Calculations on a chlorine-on-tellurium substitution (Cl(Te)) in K₂PtTe₂ (C2/m) (1 in 14) with HSE06 yield a theoretical max. energy gap near EF of 1.083 eV and a theoretical electronic gap between occupied and empty levels of 0.000 eV. Calculations on a neutral sulfur vacancy (V(S)) (next to 3 Cd and 1 Mg) in ordered Mg₀.₅Cd₀.₅S (P3m1) (32-atom cell) with HSE06 yield a theoretical max. energy gap near EF of 2.012 eV and a theoretical electronic gap between occupied and empty levels of 2.012 eV. Calculations on a neutral selenium-on-antimony antisite (Se(Sb)) (site 2 of 3) in ScSb₃Se₆ (P1) (30-atom cell) with HSE06+D3(BJ) yield a theoretical max. energy gap near EF of 0.286 eV and a theoretical electronic gap between occupied and empty levels of 0.000 eV. Calculations on an arsenic-on-germanium substitution (As(Ge)) (site 2 of 2) in GeNO₂ (Pm) (1 in 8) with HISS yield a theoretical max. energy gap near EF of 2.901 eV, a theoretical electronic gap between occupied and empty levels of 2.229 eV, a net spin magnetization integrated over the cell of 1 Bohr magnetons and a largest local spin magnetic moment μ_spin of 0.211 Bohr magnetons. Calculations on an antimony-on-molybdenum substitution (Sb(Mo)) (5-fold site) in TlMo₂O₂Cl₇ (P1̄) (1 in 8) with HSE06 (remark: doubtful) yield a theoretical max. energy gap near EF of 2.292 eV. With HSEsol, we obtain for a selenium-on-aluminum substitution (Se(Al)) in magnesium aluminum oxide (I4₁/amd) (1 in 8) a theoretical max. energy gap near EF of 1.985 eV, a theoretical electronic gap between occupied and empty levels of 1.985 eV, a net spin magnetization integrated over the cell of 1 Bohr magnetons and a largest local spin magnetic moment μ_spin of 0.450 Bohr magnetons. Calculations on a neutral arsenic vacancy (V(As)) in TlAsSe₃ (P2₁) (40-atom cell) with HSE06 yield a theoretical max. energy gap near EF of 1.555 eV and a theoretical electronic gap between occupied and empty levels of 0.000 eV. With r²SCAN, we obtain for Mg₇ReC₁₂ (P1) (middle pair) a theoretical max. energy gap near EF of 0.233 eV and a theoretical electronic gap between occupied and empty levels of 0.000 eV. With LDA, we obtain for a lanthanum-on-yttrium substitution (La(Y)) (site 2 of 4) in ordered YSc₀.₇₅In₀.₂₅N₂ (Imm2) (1 in 8) (remark: doubtful: the cells may differ in a second way, such as a distortion that only some of them made, so their differences needn't come from the stated change) a theoretical max. energy gap near EF of 0.489 eV and a theoretical electronic gap between occupied and empty levels of 0.489 eV. Calculations on a bismuth-on-arsenic substitution (Bi(As)) in Th3P4-type Th₃As₄ (6.25% Bi) with HSEsol (remark: doubtful: the k-mesh, or the interpolation on it, may be too coarse) yield a theoretical max. energy gap near EF of 0.569 eV and a theoretical electronic gap between occupied and empty levels of 0.569 eV. In the lab, undoped Th3As4 (I-43d) shows a band gap of 0.43 eV (experimental value quoted from the Gmelin handbook). With DD-PBE0, we obtain for a selenium-on-bromine substitution (Se(Br)) (6-fold site) in hexagonal bromide of Millon's base (1 in 8) a theoretical max. energy gap near EF of 1.574 eV, a theoretical electronic gap between occupied and empty levels of 1.574 eV, a net spin magnetization integrated over the cell of 1 Bohr magnetons and a largest local spin magnetic moment μ_spin of 0.860 Bohr magnetons. Calculations on a tin-on-lead substitution (Sn(Pb)) in NaAuPbTe₂ (P1̄) (1 in 6) with PBE0 yield a theoretical max. energy gap near EF of 1.991 eV and a theoretical electronic gap between occupied and empty levels of 1.991 eV. Calculations on an oxygen-on-fluorine substitution (O(F)) (site 2 of 3) in CsY₂F₇ (Cmmm) (1 in 21) with r2SCAN+D3(BJ) yield a theoretical max. energy gap near EF of 4.635 eV and a theoretical electronic gap between occupied and empty levels of 2.075 eV. With HSE06, we obtain for a neutral scandium-on-bismuth antisite (Sc(Bi)) in ScBiO₃ (P1̄) (30-atom cell) (remark: doubtful: the cells may differ in a second way, such as a distortion that only some of them made, so their differences needn't come from the stated change) a theoretical max. energy gap near EF of 3.556 eV and a theoretical electronic gap between occupied and empty levels of 3.556 eV. With HSE06+D3(BJ), we obtain for a neutral bismuth-on-tellurium antisite (Bi(Te)) (site 2 of 5) in Bi₃SbSTe₅ (Cm) (30-atom cell) a theoretical max. energy gap near EF of 0.627 eV and a theoretical electronic gap between occupied and empty levels of 0.000 eV. Calculations on CsCrTe₂ (R3m) with HSE06 yield a theoretical max. energy gap near EF of 0.871 eV, a theoretical electronic gap between occupied and empty levels of 0.871 eV and a largest local spin magnetic moment μ_spin of 3.533 Bohr magnetons. Calculations on a carbon-on-oxygen substitution (C(O)) (site 1 of 4) in grossite CA2 (1 in 28) with rMS-RPBEl yield a theoretical max. energy gap near EF of 1.535 eV and a theoretical electronic gap between occupied and empty levels of 1.535 eV. With DD-r2SCANH, we obtain for an arsenic-on-tellurium substitution (As(Te)) in Cs₆OTe₂ (Fm3̄m) (25% As) (remark: doubtful: the run may have ended in a false, metastable or unconverged electronic or spin state) a theoretical max. energy gap near EF of 1.206 eV and a theoretical electronic gap between occupied and empty levels of 0.000 eV. With HSE06, we obtain for Ga₆P₄SbAs (C222) a theoretical max. energy gap near EF of 1.521 eV and a theoretical electronic gap between occupied and empty levels of 1.521 eV. Calculations on a cobalt-on-vanadium substitution (Co(V)) in Ta₂VO₆ (P4₂/mnm) (1 in 4) with HSE06 (remark: not the ground state) yield a theoretical max. energy gap near EF of 1.340 eV, a theoretical electronic gap between occupied and empty levels of 1.340 eV, a net spin magnetization integrated over the cell of 12 Bohr magnetons and a largest local spin magnetic moment μ_spin of 2.710 Bohr magnetons. Calculations on a bismuth-on-hafnium substitution (Bi(Hf)) in ordered Hf₀.₅Zr₀.₅S₀.₅Se₁.₅ (P3̄m1) (1 in 8) with rVV10 (remark: doubtful) yield a theoretical max. energy gap near EF of 0.361 eV. With B3LYP, we obtain for InVO4 (Cmcm) a theoretical max. energy gap near EF of 4.958 eV and a theoretical electronic gap between occupied and empty levels of 4.958 eV. Calculations on CaTiF6 (Fm-3m) with SOGGA yield a theoretical max. energy gap near EF of 4.806 eV and a theoretical electronic gap between occupied and empty levels of 4.806 eV. With r2SCANh, we obtain for YScN₂ (R3m) a theoretical max. energy gap near EF of 0.915 eV and a theoretical electronic gap between occupied and empty levels of 0.915 eV.